DFT results

Q: What does PBE give for Ho3O3Br2Cl (P4/nmm) (remark: 4f levels left out)?
A: The theoretical minimum direct energy gap is 4.51 eV.

Q: What does r2SCAN+rVV10 give for Br4FeNa (P212121)?
A: The average volume per atom is 29.8 A^3/atom.

Q: What does r2SCAN+rVV10 give for Bi2LaLi3 (P-3m1)?
A: The heat of formation is -0.88 eV/atom.

Task: estimate the r2SCAN+U result for ilmenite-type Cl3MnNa.
Answer: ρ_calc 2.62 g/cc and E_compound − E_competing phases 5 meV per atom
When it is measured, the density is 2.62 g/cm³ (ilmenite type, 293 K, immersion in toluene).

Q: What does r2SCAN give for As2Ge5Ir2Re (I4mm)?
A: The heat of formation is -0.14 eV/atom.

Task: estimate the HSE06 result for Cs2Pt3Se4 (Fmmm).
Answer: theoretical minimum direct energy gap 2.31 eV

Q: What does r2SCAN give for Fe3Mn2P3Zr (Amm2)?
A: The heat of formation is -0.63 eV/atom.

Task: estimate the r2SCAN result for CsF3Tl (Fm-3m).
Answer: average volume per atom 22.0 A^3/atom

Task: estimate the r2SCAN+rVV10 result for Co5I2Se4 (P-4m2).
Answer: largest atomic magnetic moment 2.34 μ_B and J_s 0.00 T

Q: What does r2SCAN+U give for Fe2Ga2O11Sr4 (Cmmm)?
A: The heat of formation is -2.42 eV/atom.

Task: estimate the r2SCAN result for As4Cd2K4Sn (I-42m).
Answer: total magnetic moment per atom 0.00 μB/atom

Task: estimate the r2SCAN result for CF2Sc2 (P-3m1).
Answer: heat of formation -2.70 eV/atom

Q: What does PBE give for Rh3Te2 (Cmcm)?
A: The heat of formation is -0.23 eV/atom.

Task: estimate the HSE06 result for BF7Mn2 (C2).
Answer: total magnetic moment per atom 0.00 μB/atom

Task: estimate the r2SCAN result for Ge2LaNi2 (I4/mmm).
Answer: ρ_calc 7.70 g/cc, E_compound − E_competing phases -26 meV per atom, atomization energy per atom 4.90 eV/atom and DOS at E_F 0.79 per eV per atom

Task: estimate the r2SCAN+U result for CeO6Sc2Y (Pmn21).
Answer: heat of formation -3.92 eV/atom

Task: estimate the PBE result for NaB2F7 (C2).
Answer: heat of formation -2.89 eV/atom

Q: What does the learned potential PET-OMATPES, at its own relaxed structure and not DFT's give for ZrNi2Be (Cmcm)?
A: The equilibrium volume predicted by a machine-learned interatomic potential is 12.41 A^3/atom, the formation energy from a machine learning potential at its own optimized geometries is -0.469 eV/atom and the formation energy with respect to competing phases, with relaxations and energies from the same ML interatomic potential is -7 meV per atom.

Q: What does r2SCAN, harmonic give for alpha-AlLiO2 (element: Li)?
A: The r2SCAN wavenumber of the lowest Γ-point optical phonon (negative when imaginary) is 258 cm^-1, the frequency of the top phonon branch at Γ at the r2SCAN level, ignoring LO-TO splitting is 733 cm^-1, the minimum r2SCAN phonon frequency at cell-doubling zone-boundary points (negative if imaginary) is 110 cm^-1, the r2SCAN imaginary soft-mode frequency (most negative value, 0 if none) is 0 cm^-1, the ω_max (r2SCAN) is 856 cm^-1 and the mean vibrational frequency from the r²SCAN functional is 459 cm^-1.

Q: What does HSE06 give for orthorhombic GeSe?
A: The theoretical minimum direct energy gap is 1.34 eV.
In experiments on GeSe (Pnma), the smallest direct gap is 1.15 eV (single crystal, room-temperature absorption).

Task: estimate the r2SCAN+U result for Li4Ni5O10 (C2/m).
Answer: average volume per atom 8.8 A^3/atom

Task: estimate the r2SCAN+rVV10 result for Ag2PbSiS4 (I-42m).
Answer: heat of formation -0.53 eV/atom

Task: estimate the r2SCAN result for MnNa2S4Ti (P2/m) (remark: the magnetic order is undecided).
Answer: largest atomic magnetic moment 4.18 μ_B, J_s 0.39 T, absolute value of the spin polarization at E_F 100 % and energy gain of the FM state over the most stable alternative spin configuration 3 meV per magnetic atom

Task: estimate the r2SCANh result for AgLi3O2 (Ibam).
Answer: heat of formation -1.46 eV/atom

Task: estimate the r2SCAN result for matlockite-type CaClF.
Answer: ρ_calc 3.06 g/cc, E_compound − E_competing phases -28 meV per atom and atomization energy per atom 4.94 eV/atom

Task: estimate the PBE result for Ta7Fe6 (R-3m).
Answer: ρ_calc 13.92 g/cc, E_compound − E_competing phases -8 meV per atom, atomization energy per atom 6.84 eV/atom and DOS at E_F 1.01 per eV per atom

Task: estimate the r2SCAN+rVV10 result for Ba3HgSn2 (Pmn21).
Answer: total magnetic moment per atom 0.00 μB/atom

Task: estimate the r2SCAN result for elpasolite Cs2F6InK.
Answer: total magnetic moment per atom 0.00 μB/atom

Task: estimate the HSE06 result for AcCsO2 (R-3m).
Answer: theoretical minimum direct energy gap 3.74 eV

Task: estimate the r2SCAN+U+rVV10 result for Br4CrFe (P21/c).
Answer: average volume per atom 25.9 A^3/atom

Q: What does PBE give for H3MgNa (Pnma)?
A: The total magnetic moment per atom is 0.00 μB/atom.

Q: What does PBE give for SnS2O7 (C2)?
A: The heat of formation is -1.25 eV/atom.